Simulation summary

At the PBE level, Ti₂SiGe (#12) (-1% biaxial strain in the (001) plane) shows a volume of 15.5 Å3/atom. Experiment gives TaIr3 (Pm-3m) a volume of 14.70 Å³/atom (diffraction). At the r²SCAN level, L12 TaIr3 (Pm-3m) shows a volume of 14.9 Å3/atom. According to PBE+U, CrFePbO5 (C2/m) has a volume of 16.9 Å3/atom. In experiments on CsCl (Pm-3m), the volume is 35.04 Å³/atom (diffraction). At the LDA level, α-CsCl (Pm-3m) shows a volume of 31.0 Å3/atom. According to PBEsol, C15 Al₂Y has a volume of 19.8 Å3/atom. Measurements on SnMg2 (Fm-3m) find a volume of 25.73 Å³/atom (diffraction). According to LDA, antifluorite SnMg₂ has a volume of 24.7 Å3/atom. Experiment gives RuTa (Pm-3m) a volume of 16.19 Å³/atom (diffraction). According to PBE, B2 RuTa (#221) has a volume of 16.0 Å3/atom. According to PET-OMAD-S (machine-learned potential), Ga2AlPAs2 (I-4m2) has a volume of 21.9 Å3/atom. According to PBE, Fe₂GeO (#65) has a volume of 12.5 Å3/atom. According to PBE, Zn₂SSe (#156) has a volume of 21.9 Å3/atom. When Ag2SrSi2 (I4/mmm) at ambient pressure is measured, the volume is 20.11 Å³/atom (diffraction). At the PBE level, Ag₂SrSi₂ (#139) (at 4 GPa) shows a volume of 19.5 Å3/atom. According to PBE, MoTaTi₂Si₄ (#25) (-0.75% biaxial strain in the (001) plane) has a volume of 15.0 Å3/atom. According to MACE-MPA-0+D3(BJ) (machine-learned potential), GaInCu₂O₄ (#164) (+1% uniaxial strain along [0001]) has a volume of 12.7 Å3/atom. Experiment gives CuTi (P4/mmm) a volume of 14.08 Å³/atom (diffraction). At the revPBE level, CuTi (#187) shows a volume of 15.0 Å3/atom. According to PBEsol, GeSi₃O₈ (#12) (-2.4% biaxial strain in the (001) plane) has a volume of 8.0 Å3/atom. According to LDA, Ru2CoNi (P4/mmm) (remark: doubtful) has a volume of 11.7 Å3/atom.